DFT results

According to DFT-r2SCAN, Au$_2$BiCs$_4$P in Amm2 has a calculated direct gap E$_g$,dir of 1.340 eV. At the DFT-HSE06 level, SnSi7 in Cm shows a shortest Sn–neighbor distance in the first coordination shell of 2.522 angstrom and a distance from tin to the furthest atom in its first coordination sphere of 2.576 angstrom. According to EAM (force field), Al$_5$Pt in P$\bar{3}$m1 (remark: doubtful: it relaxed to a cell whose proportions differ from the given one's by over 8%; without LO-TO splitting) has a highest Γ-point phonon frequency of 303 cm-1. According to r2SCAN+rVV10, FeNbTi$_2$V$_2$ in C2/m has a calculated VBM–CBM gap of 0.00 eV. According to GW (G₀W₀@r2SCAN), theta-alumina has a calculated direct gap E$_g$,dir of 7.990 eV. In experiments on Al2O3 (α, R-3c), the band gap is 8.8 eV (direct). At the DFT-r2SCAN level, HfSb2 in P4/nmm shows a lattice parameter a of 4.119 angstrom, a lattice constant c of 8.567 angstrom, a mass per unit volume of 9.645 g/cc, an average nearest-neighbor distance of 2.969 angstrom, a shortest Hf–neighbor distance in the first coordination shell of 2.997 angstrom and a distance from hafnium to the furthest atom in its first coordination sphere of 3.083 angstrom. At the DFT (LDA) level, AlCuRh$_2$ in P4/mmm shows a ΔH$_f$ of -0.51 eV atom⁻¹. According to DFT-PBEsol, BeCaTe$_3$Zn in P3m1 has a ΔH$_f$ of -0.58 eV atom⁻¹. According to WC, cubic titanium carbide (+2% [111] uniaxial strain) has a wavenumber of the lowest-lying optical phonon at the Brillouin zone centre (negative if imaginary) of 517.0 cm-1. At the DFT-PBEsol level, Ba$_2$HfP$_4$Zr in P2/m shows a mass per unit volume of 5.856 g/cc, an average nearest-neighbor distance of 2.775 angstrom, a lattice parameter a of 6.778 angstrom, a cell length b of 3.904 angstrom, a lattice constant c of 7.505 angstrom and a ∠(a, c) of the conventional cell of 107.4 degrees. According to vdW-DF3-opt1, Cd$_2$HN in R$\bar{3}$m (remark: without LO-TO splitting) has a highest Γ-point phonon frequency of 561 cm-1. According to GFN1-xTB (tight binding), AsGa$_4$P$_2$Sb in P3m1 (+1% [1$\bar{1}$00] uniaxial strain) has a V/N of 24.4 Å3/atom. At the WC level, BaMgPH in P63mc (-3% biaxial strain in the (0001) plane, other dimensions held) shows a calculated VBM–CBM gap of 0.98 eV. According to DFT-r2SCAN, anti-K2NiF4-type Br$_2$K$_4$O has a wavenumber of the lowest-lying optical phonon at the Brillouin zone centre (negative if imaginary) of 49.85 cm-1. At the PET-MAD-S 1.6 (machine-learned potential) level, cesium hexachloroniobate(V) in R$\bar{3}$ (under 2 GPa pressure) shows a wavenumber of the lowest-lying optical phonon at the Brillouin zone centre (negative if imaginary) of 60.80 cm-1. At the optB88-vdW level, BaTiN2 in I-42d (at 5 GPa) shows a calculated VBM–CBM gap of 1.88 eV. At the OFR2 level, C$_2$Ge$_3$Sn in P3m1 ((0001) in-plane biaxial strain of -0.8%) shows a V/N of 16.7 Å3/atom. At the MACE-MPA-0 (machine-learned potential) level, AlGa$_4$P$_4$Sb in Imm2 ((001) in-plane biaxial strain of -3%) shows a wavenumber of the lowest-lying optical phonon at the Brillouin zone centre (negative if imaginary) of 62.75 cm-1. At the rev-vdW-DF2 level, Si$_3$Sn in R$\bar{3}$m (remark: doubtful: the gap is so narrow that the bands may be crossed or inverted) shows a calculated direct gap E$_g$,dir of 0.257 eV. According to DFT-PBEsol, cubic barium titanate has an average high-frequency dielectric constant of 6.727, a long-wavelength index of refraction (isotropic average) of 2.594 and a double refraction (n$_e$ − n$_o$) of 0.000. Measurements on it find a refractive index of 2.4 (cubic, single crystal, approximate, above Curie point, interferometry). Measurements on BaTiO3 (P4mm) find an electronic permittivity of 5.76 (approximate, square of visible refractive index 2.4) and a size of the birefringence of 0.064 (single crystal, at 600 nm). According to DFT-PBEsol, Ba$_2$IrNiO$_6$ in Fm$\bar{3}$m (remark: doubtful: two programs disagree under PBEsol) has an electronic DOS in a window of about ±0.2 eV centered on the Fermi energy of 0.333 states/eV per atom. According to DFT-PBEsol, stannite Cu2ZnGeSe4 in I-42m has a V/N of 21.4 Å3/atom. When it is measured, the volume is 21.73 Å³/atom (diffraction). According to WC, GeSi$_3$ in R3m ((0001) in-plane biaxial strain of -0.8%) has a calculated VBM–CBM gap of 0.37 eV. At the DFT-HSE06 level, CNTaZr in P6$_3$mc shows a V/N of 11.7 Å3/atom. According to HISS, gamma-CuTi-type AgTi (remark: without LO-TO splitting) has a highest Γ-point phonon frequency of 328 cm-1. At the DFT-PBEsol level, Al$_5$CoLa in P4/mmm (under 6 GPa pressure) shows a V/N of 17.1 Å3/atom. According to DFT-r2SCAN, AlCaGaSe$_4$ in Cmcm has a static ε$_r$ of 9.8. According to DFT-PBEsol, Mg2InN in R-3m has a V/N of 16.8 Å3/atom. At the DFT (LDA) level, BInSb$_2$ in P$\bar{4}$m2 (+0.8% [001] uniaxial strain) shows a calculated VBM–CBM gap of 0.00 eV. At the DFT-r2SCAN level, MgSe$_5$Zn$_4$ in I$\bar{4}$ shows a mass per unit volume of 4.825 g/cc, an average nearest-neighbor distance of 2.466 angstrom, a lattice parameter a of 9.045 angstrom, a lattice constant c of 5.726 angstrom and a mean distance d$_{avg}$ of the 4 nearest atoms from the Se site of 2.479 angstrom. At the DFT-PBEsol level, β-silicon nitride ((0001) in-plane biaxial strain of +1.5%) (remark: without LO-TO splitting) shows a highest Γ-point phonon frequency of 1014 cm-1. As measured, unstrained Si3N4 (P63/m) has a highest zone-centre phonon of 1047 cm⁻¹ (Raman). At the MGGAC level, Al$_2$N$_5$Sc$_3$ in I4/mmm shows a calculated direct gap E$_g$,dir of 0.955 eV.